Calculated properties

Ti3PdZn2 [Pmmm] was studied in DFT (r2SCAN), where its largest atomic moment equals 0.74 μB, its magnetisation equals 0.00 T and its size of the spin polarisation at Fermi level equals 0.00 %.

Experiment gives BaSi2 (Pnma) a volume of 29.03 Å³/atom (diffraction). Within r2SCAN+rVV10, orthorhombic barium silicide is found to have a volume of 29 Å³ per atom.

Within r2SCAN+rVV10, AgCuIn2S8Sn2 [C2221] is found to have a shear modulus of 28 GPa and a Young's modulus of 75 GPa.

Within learned potential, on a structure that it relaxed and DFT didn't, the GeMnZr (210) surface [Pnma] (slab: large) is found to have an adsorption energy of F by a learned potential, on a structure that it relaxed and DFT didn't of -1.909 eV.

Within the study of a defect (r2SCAN, along one configuration coordinate), Rb on Sr's site in Sr2HfO4 [P42/ncm] is found to have a width of the defect's emission band at half its height, at 300 K of 0.72 eV and a defect's Huang-Rhys factor of 29.5.

Ta5Mo4Fe [R-3m] was studied in DFT (r2SCAN), where its shear modulus equals 96 GPa and its Young's modulus equals 254 GPa.

B2Fe2Ta [P4/mbm] was studied in DFT (r2SCAN), where its shear modulus equals 94 GPa and its Young's modulus equals 247 GPa.

Within DFT (r2SCAN), the Al3CoZr2 (02-21) surface [R-3m] is found to have a surface energy of 1.9 J/m².

Ag16Cd7Ge8PdSe24Te8 [Cm] was studied in r2SCAN+rVV10, where its density equals 5.89 g/cm³, its energy above competing phases equals 58 meV/atom and its cohesive energy equals 3.11 eV/atom.

When Al2O3 (corundum, R-3c) is measured, the density is 3.99 g/cm³ (ruby). When Al2O3 (hexagonal, R-3c) is measured, the cohesive energy is 6.342 eV per atom (0 K). α-aluminum(III) oxide (ISPIN = 1) was studied in DFT (r2SCAN), where its density equals 3.99 g/cm³ and its cohesive energy equals 6.45 eV/atom.

Within DFT (r2SCAN), the AlCaFO4Sr2 (110) surface [Ima2] is found to have a surface energy of 1.0 J/m².

Within DFT (r2SCAN), the B3InO6 (11-20) surface [P63mc] is found to have a surface energy of 0.6 J/m².

the Pd6ZnZr (110) surface [P4/mmm] was studied in DFT (r2SCAN), where its surface energy equals 1.8 J/m².

Within derived from HSE06, and from the study of doping limits (r2SCAN, against HSE06's band edges), GeSi7 [P-43m] is found to have a span between the two doping limits of 3.78 eV.

In the lab, Ca2Ge7O16 (P-4b2) shows an optical gap of 5.5 eV (powder, diffuse reflectance). Ca2Ge7O16 [P-4b2] was studied in hybrid DFT (HSE06), where its theoretical least direct gap equals 5.11 eV, its theoretical band gap with spin-orbit coupling equals 5.08 eV, its density equals 4.65 g/cm³ and its energy above competing phases equals -15 meV/atom.

Within DFT (r2SCAN), Al31Si [Pm-3m] is found to have a density of 2.82 g/cm³, an energy above competing phases of 18 meV/atom and a states at Fermi level of 0.34 per eV per atom.